* FeSi (Pm-3m), -1% biaxial strain in the (111) plane: r²SCAN (remark: without LO-TO splitting) highest zone-center phonon 362 cm⁻¹; vs lab value: unstrained FeSi (cubic B20, P213): highest zone-centre phonon = 454 cm⁻¹ (single crystal, 4 K, far-infrared reflectivity)
* Mg2SiO4 (Imma, no. 74): r²SCAN formation energy -2.9 eV per atom; vs lab value: Mg2SiO4 (Pnma): formation enthalpy = -2174 kJ/mol, or -3.2189 eV/atom (298 K)
* In2Al5As7 (R3m, no. 160), at the lattice parameters of In2Al5P7: GAM calculated band gap 1.2 eV
* MgAu5As (P4/mmm, no. 123): PBEsol+SOC calculated band gap 0.0 eV
* Na2SrSiO4 (I-42m, no. 121): r²SCAN volume 13 Å³ per atom
* Hf3MoSe5Te3 (P3m1): rVV10 bulk modulus 35 GPa
* Zn3Pt6CoNi2 (C2/m, no. 12): MACE-MPA-0 (machine-learned potential) bulk modulus 197 GPa
* ZrTaRu2 (P4/mmm, no. 123): r²SCAN+SOC volume 17 Å³ per atom
* Ca2MgNi2 (Immm, no. 71): r²SCAN density of states within about 0.2 eV of the Fermi level 0.470 states/eV per atom
* Ca2MgRh2 (Immm, no. 71): GGA-PBEsol bulk modulus 69 GPa
* BaSr3Ca2S6 (Cm, no. 8): r²SCAN density 3.455 g/cm³, mean distance to the nearest neighbour 2.952 Å, lattice constant a 22.06 Å, lattice constant b 4.233 Å, lattice constant c 7.343 Å, β of the conventional cell 109.4 °
* Cs4In4PoTe3 (I4mm, no. 107): r²SCAN+rVV10 formation energy -0.7 eV per atom
* Sr2TiZrO6 (C2/m, no. 12): HISS calculated band gap 5.0 eV
* BiAlF6 (R-3, no. 148), at p = 12 GPa: r²SCAN+D4 calculated smallest direct gap 5.938 eV
* MgBi2HfO6 (R3): r²SCAN+D3(BJ)-ATM lowest optical phonon at the zone centre (negative if imaginary) 72.86 cm⁻¹, mean electronic relative permittivity 5.227, long-wavelength refractive index (mean over directions) 2.286, birefringence (extraordinary less ordinary index) -0.056
* V4InGaC2 (P-6m2, no. 187): GGA-PBEsol phonon-limited resistivity at 300 K 23 μΩ cm
* Cd3HgSeTe3 (Amm2, no. 38): GGA-PBEsol (remark: without LO-TO splitting) highest zone-center phonon 164 cm⁻¹
* GaAl2P3 (Imm2), at 4 GPa: r²SCAN longest distance from P to its first shell of neighbours 2.336 Å, change in volume -3.991 %
* Ge9Si5 (R3m, no. 160): r²SCAN lowest optical phonon at the zone centre (negative if imaginary) 44.54 cm⁻¹, mean lattice thermal conductivity at 300 K 47.92 W/(m K), lattice thermal conductivity across the c axis at 300 K 55.74 W/(m K), lattice thermal conductivity along the c axis at 300 K 32.27 W/(m K), mean lattice thermal conductivity at 300 K with a single isotope of each element 56.44 W/(m K)
* Cu4Sb (I4/m): HSE (remark: without LO-TO splitting) highest zone-center phonon 175 cm⁻¹
* CaZn2AlSi (I-4m2): SevenNet-0 (machine-learned potential) (remark: without LO-TO splitting) highest zone-center phonon 237 cm⁻¹
* Zr5Al (Cmmm, no. 65): PET-MAD-S 1.6 (machine-learned potential) elastic Debye temperature 252.2 K
* Ta5Rh (C2/m, no. 12): GGA-PBEsol volume 17 Å³ per atom
* Sc2TiMgN (P4/mmm, no. 123): r²SCAN+D3(BJ) volume 17 Å³ per atom